Simulation summary

| formula | symmetry | system | functional | remark | result | measured |
|---|---|---|---|---|---|---|
| GdAgO | No. 129 | - | DFT (r2SCAN) | - | computed E_gap 0.00 eV | - |
| MgAcGeBr | No. 166 | - | DD-PBE0 | - | computed E_gap 1.46 eV | - |
| rock salt GaP | - | - | hybrid DFT (HSE06) | - | volume 16.7 A^3/atom | GaP (F-43m): volume = 20.24 Å³/atom (diffraction) |
| NTe2O | P-1 | - | rVV10 | - | volume 20.8 A^3/atom | - |
| MgZrIrAl | No. 216 | - | SG4 | - | lowest ω_opt(Γ) (< 0 if imaginary) 152.7 cm⁻¹; relative permittivity ε_r (electronic contribution, averaged over directions) 18.93; zero-frequency electronic refractive index (directional average) 4.351; optical anisotropy Δn (n_e − n_o) 0.000 | - |
| SiC | No. 156 | under uniaxial strain of +1.5% in the [11-20] direction | non-SCC DFTB (tight binding) | - | lowest ω_opt(Γ) (< 0 if imaginary) 169.8 cm⁻¹ | - |
| AuAg2Sn2Sb | No. 166 | - | DFT (PBEsol) | - | volume 22.8 A^3/atom | - |
| Hf2Nb2CN2 | No. 44 | - | MACE-MPA-0 (machine-learned potential) | - | lowest ω_opt(Γ) (< 0 if imaginary) 114.9 cm⁻¹ | - |
| cinnabar (HgS) | - | [0001]–[1-100] shear strain: +2.25% | r2SCAN+D3(BJ) | - | E_strained − E_unstrained 0.727 meV atom⁻¹; τ_shear 0.434 GPa | - |
| MoCuAl4 | No. 139 | cell parameters taken from TiCuAl4 | DFT (r2SCAN) | - | ρ_0λ along c 18.58 10⁻¹⁶ Ω m² | - |
| NaCl-type BaTe | - | (001)-plane biaxial strain: +1.5% | DFT (PBEsol) | - | lowest ω_opt(Γ) (< 0 if imaginary) 85.25 cm⁻¹; lattice thermal conductivity at 300 K, averaged over x, y and z 6.317 W/(m·K); phonon thermal conductivity perpendicular to the c-axis at 300 K 5.765 W/(m·K); lattice thermal conductivity κ_L along c at 300 K 7.420 W/(m·K); κ_l,avg (300 K, no isotope scattering) 6.472 W/(m·K) | - |
| MgZn3O4 | P3m1 | +0.75% uniaxial strain along [0001] | rigid-ion Morse (force field) | - | volume 11.8 A^3/atom | - |
| CuGaTeS | No. 9 | - | HSE12s | - | volume 23.1 A^3/atom | - |
| BaSr2S3 | No. 164 | - | DFT (PBEsol) | - | volume 28.2 A^3/atom | - |
| InPbSb2 | R-3m | - | RPA@r2SCAN | - | enthalpy of formation 0.03 eV atom⁻¹ | - |
| ZnScAsSe | No. 160 | - | DFT (PBEsol) | - | computed direct band gap 1.668 eV | - |
| Ga3Al2PAs4 | R3m | on the lattice of In3Al2PAs4 | DFT (PBEsol) | - | lowest ω_opt(Γ) (< 0 if imaginary) 46.08 cm⁻¹ | - |
| GaAlNSb | Cc | - | hybrid DFT (HSE06) | - | volume 17.8 A^3/atom | - |
| ScGaAl2N4 | Cmmm | +2% biaxial strain in the (100) plane | hybrid DFT (HSE06) | - | computed E_gap 3.48 eV | - |
| stannite Cu2HgSnTe4 | - | - | r2SCAN+D3(BJ) | - | volume 29.7 A^3/atom | - |
| AgRhS2 | R-3m | - | DFT (r2SCAN) | - | volume 19.3 A^3/atom | - |
| MgInBr2Cl | No. 123 | - | TPSSh | - | volume 27.8 A^3/atom | - |
| In2S3 | No. 167 | +1% (10-10) biaxial strain, out-of-plane dimension fixed | DFT (r2SCAN) | without LO-TO splitting | highest optical phonon frequency at Γ 329 cm⁻¹ | unstrained In2S3 (beta, I41/amd): highest zone-centre phonon = 368 cm⁻¹ (300 K, Raman) |
| AgCuF6 | No. 148 | (11-20)-plane biaxial strain: +1.2% | HISS | without LO-TO splitting | highest optical phonon frequency at Γ 608 cm⁻¹ | - |
| Li2Ga2SeSTe2 | P1 | - | DFT (LDA) | doubtful | conduction-band effective mass 0.24 m_e | - |
| K3ScCl6 | No. 148 | under uniaxial strain of +0.8% in the [0001] direction | DFT (r2SCAN) | - | lowest ω_opt(Γ) (< 0 if imaginary) 55.43 cm⁻¹ | - |
| YZnSn2 | No. 129 | (001)-plane biaxial strain: -1% | DFT (r2SCAN) | - | volume 23.0 A^3/atom | - |
| Ba3Sr2SnS6 | No. 5 | - | GAM | - | volume 31.2 A^3/atom | - |
| Ti2Se3 | No. 167 | (0001)-plane biaxial strain: -0.5% | DFT (PBEsol) | - | volume 19.7 A^3/atom | - |
| ordered Ge0.125Si0.875 | No. 115 | - | GFN1-xTB (tight binding) | - | computed E_gap 0.35 eV | - |
| ordered Al0.5Ga1.5Te3 | No. 1 | - | rSCAN | - | conduction-band effective mass 0.23 m_e | - |
| WAlN2 | No. 156 | - | hybrid DFT (HSE06) | - | elastic stiffness constant C13 162.3 GPa; elastic stiffness constant C33 623.7 GPa; elastic stiffness constant C44 81.17 GPa; Poisson's ratio (Voigt–Reuss–Hill average) 0.315; polycrystalline longitudinal sound velocity 6.797 km s⁻¹; transverse sound velocity v_t of the polycrystalline aggregate 3.531 km s⁻¹ | - |